First-principles data

With vdW-DF3-opt2, we obtain for K2LaYO4 (P2/m, monoclinic) (sheared by +2.25% between the [010] and [001] axes) an E_strained − E_unstrained of 0.942 meV per atom and a σ_shear of 0.779 GPa.
In the lab, ScPO4 (I41/amd) shows a volume of 10.43 Å³/atom (diffraction). Calculations on zircon-type scandium(III) phosphate (I41/amd, tetragonal) with SCAN+rVV10 yield an atomic volume of 10.4 Å³/atom.
Calculations on SrGaPO (P3m1) with GW (G0W0 from r2SCAN) yield a theoretical electronic band gap of 2.96 eV.
Calculations on Rb2MnPbS4 (I-42m, tetragonal) with DFT-LDA (remark: not the ground state) yield a total magnetic moment per atom of 0.00 μB per atom.
With GFN1-xTB (tight binding), we obtain for InAl3P2As2 (R3m, rhombohedral) an atomic volume of 22.7 Å³/atom.
Calculations on TiMoSSe3 (P3m1, trigonal) (+1.6% (0001) biaxial strain) with HISS (remark: doubtful) yield a theoretical electronic band gap of 0.24 eV.
With GGA-PBEsol, we obtain for La3AuS6 (P-1, triclinic) (remark: without LO-TO splitting) an ω_max(Γ) of 342 1/cm.
With PBEsol+D3(BJ), we obtain for Ga2TeS (P63mc, hexagonal) a bulk modulus B_0 of 40 GPa.
When RbScO2 (β, P63/mmc) at ambient pressure is measured, a = 3.25, c = 12.79 Å (X-ray diffraction). Calculations on RbScO2 (P63/mmc, hexagonal) (under 3 GPa pressure) with r2SCAN meta-GGA yield a unit-cell edge length a of 3.223 angstrom, a lattice parameter c of 12.66 angstrom, a density ρ of 4.737 g cm⁻³, a mean nearest-neighbour distance of 2.311 angstrom and a minimum nearest-neighbour distance for Sc of 2.148 angstrom.
Calculations on thortveitite-type scandium digermanate (+1.5% (100) biaxial strain) with HSE06 hybrid DFT yield a theoretical minimum direct band gap of 6.289 eV, an E_strained − E_unstrained of 3.678 meV per atom and a direction-averaged in-plane stress σ_ip (positive for tension) of 3.139 GPa.
Calculations on InGa3PSb2As (Pmm2) (-3% uniaxial strain along [001]) with r2SCAN meta-GGA (remark: without LO-TO splitting) yield an ω_max(Γ) of 313 1/cm.
Calculations on TiTaWMo (Cmm2, orthorhombic) with PET-OMat-S (machine-learned potential) yield a ΔE_f of -0.05 eV/atom.